Calculated properties

When Ti3ZnO [Cmcm] is calculated with r2SCAN, the formation energy is -1.30 eV/atom.
When MgMo3S4(010) surface [P-1] is calculated with r²SCAN+rVV10, the ionization energy is 4.91 eV.
When Ca3Al2O6 [R-3] is calculated with HSE06, the volume is 13.7 Å³/atom. In the lab, Ca3Al2O6 (Pm-3m) shows a volume of 13.43 Å³/atom (diffraction).
We ran r²SCAN+rVV10 on Cd4TeS3 [R3m] and found that its volume is 27.2 Å³/atom.